formula	space group	system	theory	volume [Å³/atom]	measured
Ru	#225	-	r2SCAN+rVV10	13.5	Ru (P63/mmc): volume 13.57 Å³/atom (diffraction)
In₂AuSrGe	#107	+1% strain applied along the [110] axis	OFR2	24.2	-
Ga5As4Sb	I-4m2	-	optB88-vdW	25.4	-
SnNbS₄	#12	-	r2SCAN+D3(BJ)	21.8	-